DFT results

orthorhombic ordered RuCl2.5I0.5 in No. 38 / r2SCAN+rVV10 / lattice constant a 5.662 Å / lattice constant b 10.64 Å / lattice constant c 6.428 Å
trigonal CrMoC in No. 156, neutral Cr on the Mo site, 27-site supercell, all Δμ = 0 relative to the elemental phases / r2SCAN+rVV10 (remark: doubtful: it includes the strain energy of another functional's geometry) / formation energy 0.45 eV
Si2S3Se in Cm, O substituting for S (site 1 of 3), 4.17% O / HSE06+D3 / lattice constant a 11.68 Å / lattice constant b 5.569 Å / lattice constant c 5.645 Å / mean distance from the doped site to its 2 nearest neighbours 1.666 Å / change in volume per atom -1.139 %
Sr3SSe2 in P-3m1 / DFT (r2SCAN) / hole mass (harmonic mean over directions) 0.535 m_e
monoclinic Cs2TeO2F4(010) surface in No. 12, 9.4-Å-thick slab / hybrid DFT (HSE06) / electron affinity 2.23 eV
orthorhombic Sn2InAg7Au2 in No. 38, neutral Sn vacancy (next to 6 Ag, 2 In and 4 Sn), 36 atoms/cell / DFT (r2SCAN) (remark: doubtful) / density of states within about 0.4 eV of the Fermi level 0.234 states/eV per atom
Mg5In in Cmmm, neutral Mg vacancy (site 3 of 3), 36-atom cell, In-rich / MACE-MPA-0 (machine-learned potential) / formation energy 0.61 eV
rhombohedral Ga3WHf2 in No. 166 / N12 / formation energy -0.42 eV per atom
monoclinic InZnAgTe3(010) surface in No. 8, 8.9-Å-thick slab / hybrid DFT (HSE06) / ionization potential 5.62 eV
VRhAs, (100) film, about 12 Å thick, with Bi for the outermost As / optB88-vdW (remark: doubtful) / density of states within about 0.2 eV of the Fermi level 0.688 states/eV per atom / spin polarisation near the Fermi level 4.02 % / largest spin moment on one atom 1.219 μB
tetragonal AuCuRb2Cl6(100) surface in No. 139, 7.0-Å-thick slab / hybrid DFT (HSE06) / calculated smallest direct gap 2.074 eV
V5Ir in Cmmm, (010) surface, 12.5 Å film / HSEsol / calculated band gap 0.00 eV
monoclinic Al2Ga3InN6(100) surface in No. 5, 14.4-Å-thick slab / r2SCAN+D3(BJ) (remark: doubtful: it includes the strain energy of another functional's geometry) / surface energy 2.38 J/m²
orthorhombic AlPd in No. 62 / DFT (PBEsol) / volume 15.1 Å³ per atom
beta-MoZnO4 / TASK / calculated widest gap near the Fermi level 3.052 eV / calculated gap between filled and empty levels 3.052 eV [measured: optical gap = 3.17 eV (at an unstated temperature, by optical absorption, on a powder of microcrystals)]
La2Co3PtAs4 in P-4m2, neutral As vacancy (site 3 of 3), 30-atom cell, from the pure elements / DFT (PBEsol) / formation energy 3.96 eV
tetragonal Ir2HfY(110) surface in No. 123, 9.1-Å-thick slab / hybrid DFT (HSE06) / calculated band gap 0.00 eV
orthorhombic ordered Sn0.125Si0.375Ge0.5 in No. 42, neutral Sn vacancy, 32 atoms/cell / DFT (r2SCAN) / mean outward shift of the defect site's first shell of neighbours -0.195 Å / largest shift of a host atom 0.469 Å
trigonal MnBaP2S8 in No. 147 / DFT (r2SCAN) / lattice constant a 5.882 Å / lattice constant c 8.664 Å
monoclinic Ni4PtFe2(010) surface in No. 8, 3.9-Å-thick slab / DFT (PBEsol) / density of states within about 0.2 eV of the Fermi level 1.128 states/eV per atom / spin polarisation near the Fermi level -63.95 % / largest spin moment on one atom 3.032 μB
monoclinic In6N2P3As in No. 8, substitutional Si on the As site, 1-in-4 replacement / HISS / largest spin moment on one atom 0.233 μB
TiIr6Rh in Fm-3m, Co substituting for Rh, 1 in 4 / hybrid DFT (HSE06) / density of states within about 0.4 eV of the Fermi level 0.597 states/eV per atom / spin polarisation near the Fermi level -9.90 % / largest spin moment on one atom 2.319 μB
rhombohedral FeLaO3 in No. 167, substitutional Ca on the La site, 25% Ca doping / DFT (r2SCAN) / density of states within about 0.4 eV of the Fermi level 0.236 states/eV per atom / spin polarisation near the Fermi level -6.42 % / net spin moment of the cell 18.33 μB / largest spin moment on one atom 3.804 μB
trigonal OsNaKCl6 in No. 149 / DFT (PBEsol) / largest spin moment on one atom 1.214 μB
cubic InPt7 in No. 225, substitutional Cd on the In site, 1-in-8 replacement / r2SCAN+SOC / density of states within about 0.4 eV of the Fermi level 0.983 states/eV per atom
orthorhombic Al4PdRu3 in No. 47, neutral Ru on the Al site (next to 6 Al and 8 Ru), 32 atoms/cell / DFT (r2SCAN) / mean outward shift of the defect site's first shell of neighbours -0.003 Å / largest shift of a host atom 0.041 Å
TiVSn2S8 in C2/m, neutral V interstitial, 24-atom cell, from the pure elements / DFT (r2SCAN) / formation energy -2.82 eV
triclinic Pb10Al2Mg3S15 in No. 1, close dopant pair / hybrid DFT (HSE06) (remark: doubtful: it includes the strain energy of another functional's geometry) / interaction energy of the pair (negative for attraction) -0.547 eV
orthorhombic PdCo6Rh in No. 38 / BEEF-vdW / net magnetic moment 1.40 μB per atom
Cs2TcBr6 in Fm-3m, (110) surface, 14.8 Å film / optB88-vdW / density of states within about 0.2 eV of the Fermi level 1.570 states/eV per atom
orthorhombic Ga3Pd in No. 63 / DFT (r2SCAN) / density of states within about 0.2 eV of the Fermi level 0.220 states/eV per atom
La3Si2C2 in I4/mmm, (100) surface, 7.6 Å film / DFT (PBEsol) / density of states within about 0.2 eV of the Fermi level 0.747 states/eV per atom